Crystal; Space group; System; expt.; Functional; Volume [Å³ per atom]
Mg2P2Zn; P3m1; -; -; LAK; 18.5
NiPdTi2; Pmm2; -; -; r2SCAN; 14.5
FeGeMn; Pnma; -; -; r2SCAN; 13.3
BaSb5V3; Cmmm; -; -; r2SCAN; 26.3
Li4O8Pt3; C2/m; -; -; r2SCAN; 10.3
cubic GeTe; -; -; volume 26.81 Å³/atom (diffraction); r2SCAN+D4; 26.3
Mn2O6Ru; P4_2/mnm; -; -; r2SCAN; 9.7
Al2Co3FNa2O8; P3m1; non-spin-polarized; -; r2SCAN+U; 11.2
AsLuO4; I4_1/amd; -; volume 12.53 Å³/atom (diffraction); PBE; 13.0
Cu3O4Tl2; Cmmm; -; -; r2SCAN+rVV10; 16.3
Hf7O20Sn3; Pc; -; -; r2SCANh; 11.6
orthorhombic LaO3Y; -; -; -; PBE; 15.5
CGa3Ta5; P6_3/mcm; -; -; r2SCAN; 15.1
BCHoNi; P4/nmm; -; -; PBE; 12.0
S2Cl2·H2O; P2_1; -; -; r2SCAN+D4; 20.1
Mn2O6Sn; P4_2/mnm; -; -; r2SCAN+rVV10; 10.1
MoSTa; P4/nmm; -; -; PBE; 18.6
FeLa2O5; Cmc2_1; -; -; r2SCAN+U; 12.7
half-Heusler LiPZn; -; -; volume 16.08 Å³/atom (diffraction); r2SCANh; 15.5
Be2Zr; Fd-3m; -; -; PBE; 13.0
V2B4O7(BO3); P321; -; -; PBE; 9.4
CsF4Mn; P4/n; -; volume 17.45 Å³/atom (293 K, diffraction); r2SCAN; 16.7
Hf2O6Ti; Pca2_1; -; -; HSE06; 10.9
La2RhSi3; Fmmm; -; -; r2SCAN; 21.7